When rock-salt SrTe (biaxially strained by +1.2% in the (110) plane) is calculated with PBEsol, the calculated band-gap energy is 1.52 eV. In the lab, unstrained SrTe (Fm-3m) shows a smallest direct gap of 3.6 eV (optical spectroscopy). We ran r2SCAN on rutile SnO2 (space group P42/mnm) and found that its calculated band-gap energy is 1.58 eV. Experiment gives SnO2 (P42/mnm) a band gap of 3.5 eV (n-type electrode). We ran PBE0@PBE on InP (biaxially strained by -1.5% in the (001) plane) and found that its calculated band-gap energy is 2.00 eV. In the lab, unstrained InP (F-43m) shows a band gap of 1.29 eV (298 K). When rock-salt NaCl (space group Fm-3m) is calculated with GW (G0W0 from PBE), the calculated band-gap energy is 8.04 eV. In experiments on NaCl (Fm-3m), the band gap is 8.97 eV.